Simulation summary

GeBiSbS4, sheet; PBE (remark: doubtful); workfunction 5.2 eV
CsMn2P2 (No. 139), -2.25% (110) biaxial strain, out-of-plane dimension fixed; PBE; average nearest-neighbor distance ⟨dNN⟩ 2.519 Å; minimum first-shell coordination distance d_min of Mn 2.263 Å; largest Mn–ligand distance in the first coordination shell 2.263 Å
NbSe2, sheet; PBEsol (remark: without LO-TO splitting); highest-frequency Γ mode without LO–TO splitting 306 cm⁻¹
high quartz (silicon dioxide); PBE0@PBE; theoretical band gap 8.3 eV [experimental value: SiO2 (quartz, P3121): band gap = 9.0 eV (approximate)]
rock-salt titanium mononitride (No. 225), under uniaxial strain of -1.2% in the [111] direction; TPSS; V/N 10 Å3/atom [experimental value: unstrained TiN (Fm-3m): volume = 9.51 Å³/atom (diffraction)]
Ti2CSi (No. 25), biaxially strained by +2.4% in the (001) plane; MACE-MPA-0 (machine-learned potential); strain energy 9.555 meV atom⁻¹; average in-plane stress (σxx + σyy)/2 (tensile > 0) 4.600 GPa
MoRu (P-6m2), +2.4% biaxial strain in the (0001) plane; PBE; V/N 15 Å3/atom
PbCdSeTe (R3m), +0.8% uniaxial strain along [0001]; PET-OMat-S (machine-learned potential); strain energy 0.217 meV atom⁻¹; applied uniaxial stress (σ > 0 for tension) 0.292 GPa
NiAg3 (No. 123), under uniaxial strain of -0.5% in the [110] direction; LAK; theoretical band gap 0.0 eV
dolomite-type Mg0.5Cd0.5CO3 (No. 148), +3.6% [1-100]/[0001] shear strain; WC; effective mass of electrons 0.91 m_e
Sr3ZrHf2O9 (No. 123), biaxially strained by -1.5% in the (001) plane; PBEsol; strain energy 8.312 meV atom⁻¹; average in-plane stress (σxx + σyy)/2 (tensile > 0) -6.545 GPa
SrAl2TaO6 (P4/mmm), at 2 GPa; LDA+SOC; density of states within about 0.2 eV of the Fermi energy 0.189 states/eV per atom
BiAlO3 (No. 160); PBEsol; effective mass of electrons 1.25 m_e
zinc-blende beryllium selenide (No. 216); PBEsol; V/N 17 Å3/atom
CaNi5 (No. 191); PBE; density of states within about 0.2 eV of the Fermi energy 1.202 states/eV per atom; spin polarization around the Fermi energy -55.51 %; maximum local spin moment 0.499 Bohr magnetons
cubic perovskite yttrium orthoaluminate; MACE-MPA-0+D3(BJ) (machine-learned potential); incompressibility 203 GPa [experimental value: YAlO3 (Pnma): bulk modulus = 192 GPa (isothermal equation of state from diffraction to 8.8 GPa)]
rock-salt LaS (Fm-3m); r2SCAN; density of states within about 0.2 eV of the Fermi energy 0.553 states/eV per atom; average band velocity magnitude at EF 7.238 10⁵ m/s
Y2CoGa8 (No. 123), under uniaxial strain of -2% in the [001] direction; MACE-MPA-0 (machine-learned potential); strain energy 2.570 meV atom⁻¹; applied uniaxial stress (σ > 0 for tension) -2.276 GPa
TiMoC (No. 119), biaxially strained by +1% in the (001) plane; PET-OMat-S (machine-learned potential); V/N 13 Å3/atom
La2Ni7 (No. 166), biaxially strained by +1% in the (0001) plane; PET-MAD-S 1.6 (machine-learned potential); strain energy 1.945 meV atom⁻¹; average in-plane stress (σxx + σyy)/2 (tensile > 0) 2.111 GPa
CuInSSe (No. 25), under uniaxial strain of -1.5% in the [100] direction; PBEsol; strain energy 1.117 meV atom⁻¹; applied uniaxial stress (σ > 0 for tension) -0.973 GPa
CuAu-I ordered In0.5Ga0.5As (No. 115); PET-OMat-S (machine-learned potential); incompressibility 52 GPa
Fe3TlTe3 (No. 176), uniaxially strained by +2% along [0001], zero transverse strain; PET-OMat-S (machine-learned potential); strain energy 1.474 meV atom⁻¹; applied uniaxial stress (σ > 0 for tension) 0.959 GPa
Mg2PCl (No. 160), biaxially strained by +2.4% in the (0001) plane; MACE-MPA-0 (machine-learned potential); lowest zone-center optical phonon frequency (negative if imaginary) 65.32 cm⁻¹